First-principles data

With SevenNet-l3i5 (machine-learned potential), we obtain for HfZr2CN2 (Immm) a volume of 12.4 Å³/atom.

With PBE, we obtain for ZnSnN2 (zinc tin nitride) (R3m) a volume of 14.0 Å³/atom.

With LDA, we obtain for NaFeO2 (sodium ferrite) (R-3m) a volume of 9.0 Å³/atom. Experimentally, NaFeO2 (Pna21) has a volume of 13.60 Å³/atom (diffraction).

Calculations on Ca2TiSnO6 (I4/m) with SevenNet-l3i5+D3(BJ) (machine-learned potential) yield a volume of 12.0 Å³/atom.